Al2Cu [P-3m1] (+1% biaxial strain in the (0001) plane) was studied in r²SCAN (remark: without LO-TO splitting), where its highest-frequency Γ mode without LO–TO splitting equals 352 cm^-1. Within PET-MAD-S 1.6 (machine-learned potential), Sc4YN5 [C2/m] (remark: without LO-TO splitting) is found to have a highest-frequency Γ mode without LO–TO splitting of 618 cm^-1. Within GGA-PBEsol, monoclinic Li2MnO2F [Cc, #9] (-1% biaxial strain parallel to (001)) is found to have a net magnetic moment μ of 0.67 μ_B/atom. Within SevenNet-0 (machine-learned potential), rhombohedral VWCN [R3m, #160] (ε_[0001] = -2%, uniaxial) is found to have an atomic volume of 9.8 A^3/atom. Experiment gives unstrained BiFeO3 (R3c) an ordered moment of 3.8 μB (for Fe, approximate). rhombohedral BiFeO3 [R3c, #161] (+2.4% biaxial strain parallel to (0001)) was studied in GGA-PBEsol, where its maximum local spin moment equals 3.488 μ_B, its E(ε) − E(0) equals 13.06 meV/atom and its average in-plane stress (tensile positive) equals 7.047 GPa. Measurements on MgIn (P4/mmm) find a volume of 23.03 Å³/atom (diffraction). Within GGA-PBEsol, cubic MgIn [Pm-3m, #221] is found to have an atomic volume of 22.5 A^3/atom. orthorhombic PdAuSn8 [C222, #21] (-0.8% biaxial strain parallel to (010)) was studied in GGA-PBEsol, where its longest Sn–X distance (X = first-shell neighbor) equals 3.029 Å and its out-of-plane strain ε⊥ for the (010) orientation equals 0.847 %. HfZr3Ti2N6 [P-3m1] (+2% uniaxial strain along [11-20]) was studied in GGA-PBE, where its electronic DOS in a window of about ±0.4 eV centered on the Fermi energy equals 0.343 states/eV per atom. tetragonal TaZrC2 [P4/mmm, #123] was studied in MACE-MPA-0 (machine-learned potential), where its enthalpy of formation equals -0.78 eV per atom. rhombohedral RuCo3GeSi3 [R3, #146] (+0.75% biaxial strain parallel to (0001)) was studied in PET-OMat-S (machine-learned potential), where its atomic volume equals 12.0 A^3/atom. PbSrTi2O6 [Fm-3m] was studied in MACE-MPA-0+D3(BJ) (machine-learned potential) (remark: without LO-TO splitting), where its highest-frequency Γ mode without LO–TO splitting equals 804 cm^-1. Within GGA-PBEsol, InYAl4N6 [P3m1] is found to have an enthalpy of formation of -1.13 eV per atom. tetragonal rutile SnO2 (+1.2% biaxial strain parallel to (110)) was studied in HSEsol (remark: doubtful: it includes the strain energy of another functional's geometry), where its E(ε) − E(0) equals 15.69 meV/atom. tetragonal W7Ta [P-4m2, #115] was studied in PET-OMat-S (machine-learned potential), where its enthalpy of formation equals 0.08 eV per atom. Within MACE-MPA-0 (machine-learned potential), tetragonal Sr2TiMnO6 [P4/mmm, #123] (remark: not the ground state) is found to have an atomic volume of 12.0 A^3/atom. In the lab, unstrained CdTeMoO6 (P-421m) shows a volume of 14.07 Å³/atom (293 K, diffraction). Within r2SCAN+rVV10, tetragonal CdTeMoO6 [P-421m, #113] (+2% biaxial strain parallel to (001)) is found to have an atomic volume of 14.2 A^3/atom. Within GGA-PBEsol, AuCu5Sn6 [P-3m1] is found to have an atomic volume of 19.0 A^3/atom. monoclinic Ga4P2SbAs [Cm, #8] (+1.2% biaxial strain parallel to (001)) was studied in GFN1-xTB (tight binding), where its E(ε) − E(0) equals 2.280 meV/atom and its average in-plane stress (tensile positive) equals 1.234 GPa. Within GGA-PBEsol, orthorhombic TaNbBi2 [Imm2, #44] is found to have a Hill shear modulus of 49.43 GPa, a Hill Young's modulus EH of 131.0 GPa, a VRH Poisson's ratio of 0.325, a polycrystalline longitudinal sound velocity of 3.852 km/s, an isotropic aggregate VS of 1.962 km/s and a Debye temperature from elastic constants of 232.3 K. tetragonal MgLaLuO4 [I4mm, #107] was studied in GGA-PBEsol, where its atomic volume equals 12.4 A^3/atom. 1T-PtS2 [P-3m1] (-2.4% biaxial strain in the (0001) plane) was studied in GW (G0W0 from LDA), where its calculated direct band gap equals 1.306 eV. When Zr2N2S (P63/mmc) is measured, a = 3.611, c = 12.818 Å (diffraction). hexagonal Zr2N2S [P63/mmc, #194] was studied in GGA-PBEsol, where its unit cell dimension a equals 3.596 Å, its unit-cell edge length c equals 12.72 Å, its mass per unit volume equals 5.656 g cm⁻³ and its average distance from each atom to its closest neighbor equals 2.257 Å. Within GGA-PBE, tetragonal WFeCu2Sb2 [P4mm, #99] (ε_[110] = +4.5%, uniaxial) is found to have a net magnetic moment μ of 0.00 μ_B/atom. Within GGA-PBE, GaAlN2 [P3m1] (+1.5% uniaxial strain along [0001]) is found to have a hole effective mass mh* harmonically averaged over directions of 0.685 m_0, an E(ε) − E(0) of 2.551 meV/atom and a uniaxial stress (tension positive) of 4.998 GPa. Within PBE+U, Eu12Rh6Pb [Im-3] is found to have a unit cell dimension a of 10.52 Å. Within GFN1-xTB (tight binding), trigonal WMoS2Se2 [P3m1, #156] (under biaxial strain of +2% in the (0001) plane, other dimensions fixed) is found to have a lowest optical-branch frequency at the BZ center (negative for an imaginary mode) of 12.42 cm^-1. Within r²SCAN, trigonal Au4V2O7 [P-3m1, #164] (constrained to the Tl4V2O7 lattice) is found to have a calculated energy band gap of 0.00 eV. Within PBE+D3(BJ), monoclinic MoReS2Se2 [Pm, #6] is found to have a unit cell dimension a of 5.618 Å, a cell parameter along the b axis of 3.147 Å, a unit-cell edge length c of 12.55 Å, a mass per unit volume of 7.550 g cm⁻³, an average distance from each atom to its closest neighbor of 2.432 Å and a ∠(a, c) of the conventional cell of 91.16 deg. Experimentally, LiHS (Ama2) has a volume of 15.90 Å³/atom (diffraction). orthorhombic LiHS [Ama2, #40] was studied in r²SCAN, where its atomic volume equals 15.7 A^3/atom. Within r²SCAN, cubic KAgSnF6 [F-43m, #216] is found to have an enthalpy of formation of -2.51 eV per atom. Within r²SCAN, HgMnFeO4 [Pc] is found to have a net magnetic moment μ of 0.00 μ_B/atom. Within DFT-LDA, trigonal SnSi5 [P3m1, #156] (+2.4% biaxial strain parallel to (0001)) (remark: doubtful: the gap is so narrow that the bands may be crossed or inverted) is found to have a calculated direct band gap of 0.219 eV.